Task: estimate the PET-OMat-S (machine-learned potential) result for FeSi-type RuSi.
Answer: bulk modulus 192 GPa

As measured, unstrained MnFeAs (tetragonal, P4/nmm) has an ordered moment of 3.6 μB (for Mn, 290 K).
Task: estimate the DFT-PBEsol result for MnFeAs (space group P-62m) (+1.5% biaxial strain in the (10-10) plane).
Answer: maximum atom-resolved spin moment 3.172 μB

In the lab, WO2 (P21/c) shows a volume of 11.09 Å³/atom (diffraction).
Task: estimate the DFT-PBE result for rutile-type WO2.
Answer: mean atomic volume 11.3 Å³ per atom

Q: What does DFT (LDA) give for Al2CoO4 (space group Fd-3m, cubic) (-1.2% [110] uniaxial strain) (remark: doubtful)?
A: The electron effective mass m* is 2.20 m_0.

Measurements on unstrained MoN (P63mc) find a band gap of 0 eV (a metal, no gap).
Q: What does DFT-PBEsol give for δ-MoN (space group P6_3mc, hexagonal) (-1.5% [0001] uniaxial strain)?
A: The theoretical bandgap is 0.00 eV.

In experiments on Au (phase not stated), the band gap is 0 eV (a metal, no gap).
Q: What does DFT (LDA) give for Au (space group C2/m)?
A: The theoretical bandgap is 0.00 eV.

Task: estimate the GW (G0W0@PBEsol) result for ordered Ga0.75Al0.25P (space group P3m1, trigonal) (+2% [0001] uniaxial strain).
Answer: theoretical bandgap 1.99 eV

Q: What does DFT-PBEsol give for Sn2HfGeO8 (space group Pmmm, orthorhombic)?
A: The theoretical min. direct gap is 1.207 eV.

Task: estimate the DFT-PBEsol result for rock-salt InP (space group Fm-3m).
Answer: DOS within ~0.2 eV of E_F 0.528 states/eV per atom and mean Fermi velocity ⟨v_F⟩ 7.352 10⁵ m/s

Q: What does DFT (LDA) give for PtNi3 (space group R-3m, rhombohedral)?
A: The DOS within ~0.2 eV of E_F is 1.767 states/eV per atom, the mean Fermi velocity ⟨v_F⟩ is 2.476 10⁵ m/s, the spin polarization P close to the Fermi level is -75.16 % and the maximum atom-resolved spin moment is 0.666 μB.

Task: estimate the hybrid DFT (HSE06) result for HgZn2Sn3P6 (space group P-4m2) (+1.5% biaxial strain in the (001) plane).
Answer: theoretical bandgap 0.68 eV

Q: What does PBE+D3(BJ) give for WMo3S8 (space group Cm) (+1% uniaxial strain along [001])?
A: The static k value is 13.0.

Q: What does PBE+U give for FeSbO4 (space group F222, orthorhombic) (+1.6% biaxial strain parallel to (100))?
A: The maximum atom-resolved spin moment is 4.225 μB.

Task: estimate the DFT (r2SCAN) result for NbTi3O8 (space group Pmm2) (+2.4% biaxial strain in the (010) plane).
Answer: maximum distance from Ti to its first-shell neighbors 2.041 angstrom and lattice strain perpendicular to the (010) planes -2.549 %

Q: What does DFT-PBE give for CoAg (space group Fdd2)?
A: The net magnetic moment μ is 0.84 μB/atom.

Q: What does PBE+D2 give for Al3PAsSb (space group P3m1) (at 4 GPa)?
A: The direction-averaged hole mass m_h (harmonic mean) is 0.257 m_0.